## ω-Zr (P6/mmm)
revTPSS results
volume: 22.6 Å³/atom
lab value: Zr (Im-3m): volume 23.72 Å³/atom (diffraction)